{"compound": "Ga4Ge", "space_group": "R-3m", "method": "PBE", "remark": "doubtful: the gap is so narrow that the bands may be crossed or inverted", "computed smallest direct gap [eV]": 0.461}
{"compound": "zirconia (ZrO2)", "space_group": "P4_2/nmc", "system": "(001) in-plane biaxial strain of +1%", "method": "MACE-MPA-0 (machine-learned potential)", "energy relative to the unstrained cell [meV/atom]": 3.627, "mean in-plane stress, positive in tension [GPa]": 4.880}
{"compound": "PbNdV2O5", "space_group": "P4/mmm", "method": "r2SCAN+rVV10", "spin polarisation near the Fermi level [%]": 81.41, "largest spin moment on one atom [μB]": 2.795}
{"compound": "AlCdS2Cl", "space_group": "P2/m", "system": "pressurized to 3 GPa", "method": "HSE06@PBE", "computed smallest direct gap [eV]": 2.650}
{"compound": "niobium phosphide (NbP)", "space_group": "I4_1md", "system": "-1% [110] uniaxial strain", "method": "PET-OMAD-S (machine-learned potential)", "remark": "without LO-TO splitting", "top optical phonon [cm-1]": 385, "experiment": "unstrained NbP (I41md): highest zone-centre phonon = 391 cm⁻¹ (single crystal, Raman at room temperature)"}
{"compound": "YSc6N7", "space_group": "Immm", "method": "PBE", "density [g/cm³]": 4.511, "mean distance to the nearest neighbour [Å]": 2.256, "lattice constant a [Å]": 3.232, "lattice constant b [Å]": 4.589, "lattice constant c [Å]": 22.67, "mean distance from the Y site to its 6 nearest neighbours [Å]": 2.348}
{"compound": "Ni3CoGe2Si2", "space_group": "Pm", "method": "PET-OMat-S (machine-learned potential)", "energy of formation [eV/atom]": -0.36}
{"compound": "Ge2SbBiO5", "space_group": "P3m1", "method": "SevenNet-0 (machine-learned potential)", "remark": "doubtful: it includes the strain energy of another functional's geometry", "energy of formation [eV/atom]": -0.90}
{"compound": "CuAuCo", "space_group": "P3m1", "system": "pressurized to 7.5 GPa", "method": "PBE", "change in volume [%]": -4.264}
{"compound": "CdBe3S3Se", "space_group": "R3m", "method": "PET-OMat-S (machine-learned potential)", "volume [Å³/atom]": 17.6}
{"compound": "NbTaK2O6", "space_group": "P4/mmm", "method": "PBE", "remark": "without LO-TO splitting", "top optical phonon [cm-1]": 786}
{"compound": "TaNbVN3", "space_group": "P3m1", "system": "at 4 GPa", "method": "PBEsol", "change in volume [%]": -1.124}
{"compound": "TaWMoSi6", "space_group": "Cm", "system": "+4.5% shear strain between [100] and [010]", "method": "LDA", "density of states within about 0.2 eV of the Fermi level [states/eV per atom]": 0.244, "energy relative to the unstrained cell [meV/atom]": 18.20, "shear stress [GPa]": 9.604}
{"compound": "FeCo", "space_group": "R-3m", "method": "PBE", "density of states within about 0.2 eV of the Fermi level [states/eV per atom]": 1.090, "mean Fermi velocity [10⁵ m/s]": 2.895, "spin polarisation near the Fermi level [%]": -64.21, "largest spin moment on one atom [μB]": 2.488, "experiment": "Fe0.5Co0.5 (B2, Pm-3m): ordered moment = 3 μB (for Fe, ordered alloy, approximate value, polarised neutron diffraction)"}
{"compound": "3R-molybdenum disulfide", "space_group": "R3m", "system": "pressurized to 2 GPa", "method": "PBE+D3(BJ)", "change in volume [%]": -3.439}
{"compound": "B1 rubidium hydride", "system": "ε_biax = +1.5% in the (001) plane, all other strains zero", "method": "vdW-DF-cx", "remark": "doubtful: the differences between the cells may be largely numerical noise or rounding", "mean electron mass [m_e]": 0.44}
{"compound": "ScGa2InN4", "space_group": "P-42m", "method": "LDA", "volume [Å³/atom]": 12.6}
{"compound": "ZrSiC2", "space_group": "P3m1", "method": "AM05", "remark": "doubtful", "mean electron mass [m_e]": 0.58}
{"compound": "zinc oxide (ZnO)", "system": "freestanding sheet", "method": "PET-OMat-S (machine-learned potential)", "mean in-plane Young's modulus of the sheet [N/m]": 59.24}
{"compound": "PbSnIn2Sr2", "space_group": "P3m1", "system": "constrained to the Sr2In2GaPb lattice", "method": "PBE", "mean distance to the nearest neighbour [Å]": 3.072, "mean distance from the Sn site to its 3 nearest neighbours [Å]": 2.916}
{"compound": "ScB3N4", "space_group": "Imm2", "system": "pressurized to 3 GPa", "method": "rev-vdW-DF2", "remark": "doubtful", "hole mass (harmonic mean over directions) [m_e]": 0.933}
{"compound": "CdIn2SiO6", "space_group": "P-6m2", "method": "r2SCAN", "volume [Å³/atom]": 12.7}
{"compound": "Al2In2Ba", "space_group": "Imm2", "system": "(001) in-plane biaxial strain of +1.2%", "method": "r2SCAN+D3(BJ)", "computed band gap [eV]": 0.00}
{"compound": "In2SeS", "space_group": "R3m", "system": "+3.38% shear strain between [1-100] and [0001]", "method": "r2SCAN+rVV10", "computed smallest direct gap [eV]": 0.846}
{"compound": "Cu2BaS3", "space_group": "Cmcm", "method": "PET-OMat-S (machine-learned potential)", "remark": "without LO-TO splitting", "top optical phonon [cm-1]": 307}
{"compound": "CsCuI3", "space_group": "P63/mmc", "method": "HSE06", "computed band gap [eV]": 0.00}
{"compound": "HgInGaTe4", "space_group": "I-4", "method": "PET-OMAD-S (machine-learned potential)", "lowest optical phonon at the zone centre (negative if imaginary) [cm⁻¹]": 39.43}
{"compound": "tetragonal barium titanate", "space_group": "P4mm", "system": "ε_biax = +1.5% in the (100) plane, all other strains zero", "method": "PBEsol", "lowest optical phonon at the zone centre (negative if imaginary) [cm⁻¹]": -188.5, "mean electronic relative permittivity": 6.124, "long-wavelength refractive index (mean over directions)": 2.475, "experiment": "unstrained BaTiO3 (P4mm): electronic permittivity = 5.4; unstrained BaTiO3 (perovskite, P4mm): refractive index = 2.4"}
{"compound": "Ni3Ru3P4", "space_group": "Pmm2", "method": "PBE", "volume [Å³/atom]": 13.1}
{"compound": "TiNb4CN4", "space_group": "C2/m", "system": "+1% uniaxial strain along [100]", "method": "PBEsol", "volume [Å³/atom]": 10.4}
{"compound": "BaHg2As2", "space_group": "I4/mmm", "method": "LAK", "density of states within about 0.2 eV of the Fermi level [states/eV per atom]": 0.303}
{"compound": "Nb2CSi", "space_group": "Pmmn", "system": "pressurized to 16 GPa", "method": "r2SCAN", "volume [Å³/atom]": 13.2}